bcc molybdenum | r²SCAN | net spin moment 0.00 μB/atom
Co₂Ga₂Ge in P-3m1, trigonal | r²SCAN | net spin moment 0.00 μB/atom
FeAl5 in I4/mcm | r²SCAN | net spin moment 0.00 μB/atom
LaMn2Ge2 in I4/mmm | r²SCAN | net spin moment 0.00 μB/atom [experiment: saturation moment per atom = 0.6 μB (ThCr2Si2 type, powder, 4.2 K, at 20 kOe, Faraday method)]
Au (gold) in Fm-3m, cubic | revTPSS | net spin moment 0.00 μB/atom
Ti₂GaN MAX phase | PBEsol | net spin moment 0.00 μB/atom
CaRhBi₂ in P4/nmm, tetragonal | r²SCAN (remark: the magnetic order is undecided) | net spin moment 0.10 μB/atom
double perovskite barium ferromolybdate in Fm-3m, cubic | r²SCAN | net spin moment 0.40 μB/atom [experiment: saturation moment per atom = 0.39 μB (powder, 5 K, SQUID magnetometry at 5 T)]
SrCu₂O₃ in Cmmm, orthorhombic | r²SCAN | net spin moment 0.00 μB/atom
PtCrO₄ in Cmmm, orthorhombic | r2SCAN+U | net spin moment 0.33 μB/atom
MoCoP in Pnma, orthorhombic | r²SCAN (remark: the magnetic order is undecided) | net spin moment 0.05 μB/atom
Ni₃Zn in I4/mmm, tetragonal | OFR2 | net spin moment 0.32 μB/atom
CsTa(PO₄)₂ in C2/m, monoclinic | r²SCAN | net spin moment 0.00 μB/atom
MnSnF₄ in Cmc2₁, orthorhombic | r2SCAN+U | net spin moment 0.00 μB/atom
SrMg2N2 in P-3m1 | r2SCAN+rVV10 | net spin moment 0.00 μB/atom
NiFeS₄ in P2₁/c, monoclinic | r²SCAN | net spin moment 0.00 μB/atom
Ca₆NbO₈ in Fm-3m, cubic | r²SCAN | net spin moment 0.00 μB/atom
Ag₃Ni₃TeO₈ in C2/m, monoclinic | r²SCAN (remark: the magnetic order is undecided) | net spin moment 0.08 μB/atom
Co2Si3 in Pcca | r²SCAN | net spin moment 0.00 μB/atom
SmGaGe in P3m1, trigonal | r²SCAN (remark: 4f moments left out) | net spin moment 0.00 μB/atom
NiSeO₃ (nickel selenite) in Pnma, orthorhombic | r2SCAN+U+rVV10 | net spin moment 0.00 μB/atom
V₃Cr₂Ga in P-3m1, trigonal | PBEsol | net spin moment 0.00 μB/atom
Ce₃Al₄Si₆ in P-3m1, trigonal | r²SCAN (remark: the magnetic order is undecided) | net spin moment 0.24 μB/atom
LiBC (lithium borocarbide) in P6₃/mmc, hexagonal | r²SCAN | net spin moment 0.00 μB/atom